First-principles data

According to DFT (r2SCAN), Ba5Ga5Cd (space group P-6m2) has a density of states within about 0.4 eV of the Fermi level of 0.588 states/eV per atom. According to vdW-DF-cx, Ti₃Cu₂Al₄ (space group C2/m) has a theoretical band gap of 0.00 eV. According to DFT (r2SCAN), Ba₃Ag₃AuIn₂ (space group Cm) ((100) biaxial strain, ε = +0.5%) has a density of states within about 0.2 eV of the Fermi level of 0.630 states/eV per atom, an energy relative to the unstrained cell of 0.175 meV/atom and a mean in-plane stress, positive in tension of 0.294 GPa. According to hybrid DFT (HSE06), ordered Ta₀.₅Nb₁.₅NiSi₂ (space group Cm) has a formation energy of -0.81 eV/atom. According to DFT (r2SCAN), Pt₄S (space group P4̄2₁c) (external pressure of 2.5 GPa) has a change in volume of -1.273 %. According to rVV10, Ge₂H₈NO₂P (space group P2₁/c) (remark: doubtful: it relaxed to a cell whose proportions differ from the given one's by over 8%; without LO-TO splitting) has a highest zone-center phonon frequency of 3093 cm-1. At the hybrid DFT (HSE06) level, 87R-SiC (space group R3m) (+2.4% biaxial strain in the (0001) plane) shows a volume of 10.7 Å³/atom. Experiment gives unstrained SiC (R3m) a volume of 10.35 Å³/atom (diffraction). According to SOGGA11, TiNbC (space group P3̄m1) (ordered P3̄m1 structure with 25% unlike-atom pairs) has a volume of 13.9 Å³/atom.